Computed values

| compound | symmetry | system | measured | functional | remark | result |
|---|---|---|---|---|---|---|
| GdCuGe | P63/mmc | - | - | r²SCAN | - | net magnetization 2.36 Bohr magnetons per atom |
| Nb3Ni5Sb5 | C2 | - | - | r2SCAN+rVV10 | - | theoretical largest energy gap near the Fermi level 0.539 eV; theoretical gap between the highest occupied and lowest unoccupied levels 0.539 eV |
| TaRh | P2/m | (001) surface, 18.1 Å film | - | GGA-PBEsol | - | surface energy γ 2.52 J/m² |
| WTa$_{5}$ | Cmmm | - | - | GGA-PBEsol | - | DOS within ~0.2 eV of E$_{F}$ 1.110 states/eV per atom |
| NbTi$_{5}$HfN$_{7}$ | Imm2 | substitutional molybdenum on the titanium site (MoTi) (site 5 of 5), 20% Mo | - | r2SCAN+SOC | - | DOS within ~0.4 eV of E$_{F}$ 0.395 states/eV per atom |
| CrVTaC$_{2}$ | R3m | - | - | GGA-PBEsol | - | bulk elastic modulus 274 GPa |
| Ag$_{2}$GeS$_{3}$ | Cmc2$_{1}$ | - | optical gap 2.04 eV (extrapolated as for an indirect gap, at an unstated temperature, by diffuse reflectance, on a polycrystalline sample) | DD-RSH-CAM | - | theoretical largest energy gap near the Fermi level 2.092 eV; theoretical gap between the highest occupied and lowest unoccupied levels 2.092 eV |
| Ga3Al5N7As | Cm | neutral N vacancy (site 1 of 7), 32-atom cell, from the pure elements | - | HSE | doubtful: it includes the strain energy of another functional's geometry | formation energy 5.27 eV |
| Cs2TaI6 | Fm-3m, no. 225 | (111) surface plane, 19.7 Å film | - | DFT-LDA | - | theoretical band gap 0.00 eV |
| HfLaBa$_{2}$O$_{6}$ | C2/m | substitutional niobium on the hafnium site (NbHf), 1 in 4 | - | r2SCAN+D3(BJ)-ATM+SOC | doubtful: it includes the strain energy of another functional's geometry | substitutional energy -0.76 eV |
| Au$_{2}$Ta$_{3}$ | I4/mmm | (001) surface, 22.8 Å film | - | GGA-PBEsol | - | DOS within ~0.2 eV of E$_{F}$ 0.719 states/eV per atom |
| Cd$_{3}$Mg$_{2}$STe$_{4}$ | Imm2 | (100) surface, 9.0 Å film | - | HSEsol | - | theoretical band gap 2.67 eV |
| Pb$_{4}$Se$_{3}$Te | P4/mmm | (110) surface, 15.5 Å film | - | GGA-PBEsol | - | ionization potential (IP) 4.42 eV |
| AlCsSe$_{2}$ | C2/c | (001) surface, 5.5 Å film | - | GGA-PBEsol | - | electron affinity (EA) 2.23 eV |
| HfZrTaS6 | P312 | sheet, 2 layers | - | rVV10 | - | energy of cleavage 0.43 J/m² |
| Ba$_{3}$SiO | Imma | neutral silicon monovacancy (VSi), 30-atom cell, from the pure elements | - | r2SCAN+rVV10 | - | formation energy 2.42 eV |
| AuPd$_{8}$Fe$_{2}$ | C2/m | - | - | r²SCAN | - | DOS within ~0.4 eV of E$_{F}$ 0.664 states/eV per atom; spin polarisation in the vicinity of the Fermi level -46.90 %; largest atomic spin magnetic moment 3.561 Bohr magnetons |
| Ge3SSeTe | Cm | (010) surface, 5.9 Å film | - | GGA-PBEsol | - | theoretical direct gap E$_{g}$,dir 0.757 eV |
| Al$_{2}$InP$_{3}$ | Cc | (010) surface, 5.9 Å film | - | N12 | - | electron affinity (EA) 4.53 eV |
| Sn$_{2}$Zn$_{2}$Sr | P2$_{1}$/m | (010) surface, 9.0 Å film | - | r2SCAN+SOC | - | work function 3.85 eV |
| CaNi4Sn6 | I-42m | (001) surface, 9.4 Å film | - | PET-OMat-S (machine-learned potential) | - | surface energy γ 0.53 J/m² |
| W$_{2}$N$_{3}$ | P6$_{3}$/mmc | nanosheet, 2 layers | - | rVV10 | - | energy of cleavage 0.63 J/m² |
| ZrTiTe4 | P2/m | Sn substituting for Te (next to 1 Ti and 2 Zr), 1 in 16 | - | rVV10 | - | DOS within ~0.4 eV of E$_{F}$ 0.604 states/eV per atom |
| Zn$_{3}$Cd$_{2}$STe$_{4}$ | R3m | - | - | PET-OMAD-S (machine-learned potential) | - | lowest zone-center optical phonon frequency (negative if imaginary) 19.46 1/cm |
| Zr4CoPd | P4/mcc | neutral Pd vacancy, 24-atom cell, from the pure elements | - | r²SCAN | - | formation energy 2.50 eV |
| GaSe | - | substitutional arsenic on the selenium site (AsSe) in a sheet, 1 in 18 | - | PBE0@PBE | doubtful: a single step from semilocal orbitals may not be sound here | net magnetic moment of the simulation cell (spin only) 1 Bohr magnetons; largest atomic spin magnetic moment 0.179 Bohr magnetons |
| FeNb2S6 | - | sheet | - | r²SCAN | - | DOS within ~0.4 eV of E$_{F}$ 0.200 states/eV per atom; spin polarisation in the vicinity of the Fermi level -19.20 %; largest atomic spin magnetic moment 2.529 Bohr magnetons |
| HfTiGe2O8 | Pm | S substituting for O (site 7 of 8), 1 in 32 | - | DD-PBE0 | doubtful: the cells may differ in a second way, such as a distortion that only some of them made, so their differences needn't come from the stated change | theoretical largest energy gap near the Fermi level 3.673 eV; theoretical gap between the highest occupied and lowest unoccupied levels 3.673 eV |
| AlAgS$_{2}$ | Pna2$_{1}$ | (010) surface, 15.7 Å film | bulk AlAgS2 (I-42d): band gap 3.13 eV (single crystal, room-temperature gap) | HSE | - | theoretical direct gap E$_{g}$,dir 3.233 eV |
| CoScH$_{3}$ | Cmcm | - | - | r²SCAN | - | V/N 7.7 Å3/atom |
| Y3PdIn5 | P-62m | - | - | GGA-PBEsol | - | ΔH$_{f}$ -0.66 eV per atom |
| AuMgBaSiGe | C222$_{1}$ | - | - | HSE | doubtful: it includes the strain energy of another functional's geometry | ΔH$_{f}$ -0.50 eV per atom |